PbHgSSe [P2/m, monoclinic] by PBEsol → volume 24.3 Å³/atom
Ca2CoWO6 [Fm-3m, cubic] by PET-OMat-S (machine-learned potential) → volume 12.4 Å³/atom [lab value: Ca2CoWO6 (P21/c): volume = 11.67 Å³/atom (diffraction)]
MnRh2Al [P4/mmm, tetragonal] by r2SCAN → volume 13.5 Å³/atom
Y2C3N6 [C2/m, monoclinic] by PBEsol → volume 12.4 Å³/atom
HgCd2Te3 [Imm2, orthorhombic] by SG4 → volume 34.3 Å³/atom
Ca2PbBiO6 [R3, rhombohedral], -0.5% (10-10) biaxial strain by MACE-MPA-0 (machine-learned potential) → volume 14.9 Å³/atom
WMnFeGa [P4222, tetragonal] by AM05 → volume 12.2 Å³/atom
C12H24N2S2 [P-1] by r2SCAN+D3(BJ) → volume 8.8 Å³/atom
NbZr2N [Immm, orthorhombic] by r2SCAN → volume 17.3 Å³/atom
SnZnHf2O6 [R3, rhombohedral] by r2SCAN+rVV10 → volume 15.7 Å³/atom
MgHgS2 [P3m1], at 2 GPa by LDA → volume 22.9 Å³/atom
In3GaAs4 [I4/mmm, tetragonal] by r2SCAN → volume 22.1 Å³/atom